Computed values

When intermetallic LaPdAg₂In₄ (R-3m, No. 166) is calculated with r²SCAN+SOC (remark: doubtful: it includes the strain energy of another functional's geometry), the E_form is -0.4 eV atom⁻¹. When lanthanum ruthenium aluminum oxide (LaRu₂AlO₆) (Pmn2₁, No. 31) is calculated with r2SCAN, the E_form is -2.1 eV atom⁻¹. When intermetallic Nb₃MoCu₂Al₆ (P3m1, No. 156) is calculated with r2SCAN, the E_form is -0.4 eV atom⁻¹. We ran r2SCAN on SnGe₄Si (Cm, No. 8) and found that its E_form is 0.1 eV atom⁻¹. When intermetallic MgCd₃Hf₄Pt₆ (Pm, No. 6) is calculated with HSE06, the E_form is -0.9 eV atom⁻¹. We ran r²SCAN+SOC on GaGe₂Bi (I-42d, No. 122) and found that its E_form is 0.1 eV atom⁻¹. When Ba₂N₂At (C2/c, No. 15) is calculated with HSE06 (remark: doubtful: it includes the strain energy of another functional's geometry), the E_form is -1.0 eV atom⁻¹. We ran r²SCAN+SOC on NbSi₂C₃ (Imm2, No. 44) and found that its E_form is 0.0 eV atom⁻¹. When intermetallic SrY₂Ni₄Ga₂ (C2/m, No. 12) is calculated with LDA (remark: doubtful: it includes the strain energy of another functional's geometry), the E_form is -0.5 eV atom⁻¹. When Co2RuNiCu3 (Amm2) is calculated with SevenNet-0 (machine-learned potential), the E_form is 0.1 eV atom⁻¹. When Ti₂SnS₂SeTe₃ (P1, No. 1) is calculated with rev-vdW-DF2, the E_form is -0.7 eV atom⁻¹. We ran PBEsol on Cd2ZnSeTe2 (Cm) and found that its E_form is -0.4 eV atom⁻¹. We ran r2SCAN on Ba6Ru2N6O (R-3) and found that its E_form is -0.9 eV atom⁻¹. We ran r²SCAN+SOC on intermetallic BaIrIn₂ (R3m, No. 160) (remark: doubtful: it includes the strain energy of another functional's geometry) and found that its E_form is -0.4 eV atom⁻¹. When TiCo (Pm-3m) is measured, the formation enthalpy is -82.6 kJ/mol (298 K, direct synthesis calorimetry). When intermetallic TiCo (Cmcm, No. 63) is calculated with SevenNet-0 (machine-learned potential), the E_form is -0.4 eV atom⁻¹. We ran r2SCAN on LaB₂C₆ (P6/mmm, No. 191) and found that its E_form is -0.3 eV atom⁻¹. In the lab, NiS (R3m) shows a formation enthalpy of -0.425 eV/atom (millerite, 298.15 K). We ran PET-OMat-S (machine-learned potential) on beta-nickel(II) sulfide and found that its E_form is -0.4 eV atom⁻¹. When intermetallic LaCoIr (Imma, No. 74) is calculated with r2SCAN, the E_form is -0.3 eV atom⁻¹. We ran rev-vdW-DF2 on strontium calcium sulfide (SrCa₅S₆) (C2/m, No. 12) (remark: doubtful: it includes the strain energy of another functional's geometry) and found that its E_form is -2.3 eV atom⁻¹. When Pt2NiZn (I4/mmm) is calculated with AM05 (remark: doubtful: it includes the strain energy of another functional's geometry), the E_form is -0.3 eV atom⁻¹. We ran HSE06 on Bi2AsSe (R-3m) (remark: doubtful: it includes the strain energy of another functional's geometry) and found that its E_form is 0.0 eV atom⁻¹. When Mg₃Zn₃S₄Se₂ (P3m1, No. 156) is calculated with r2SCAN, the E_form is -1.2 eV atom⁻¹. We ran SOGGA on calcium gold germanide (Ca₅Au₄Ge) (P4/mmm, No. 123) (remark: doubtful: it includes the strain energy of another functional's geometry) and found that its E_form is -0.6 eV atom⁻¹. We ran SG4 on BiSbSe3 (Pmn21) (remark: doubtful: it includes the strain energy of another functional's geometry) and found that its E_form is -0.3 eV atom⁻¹.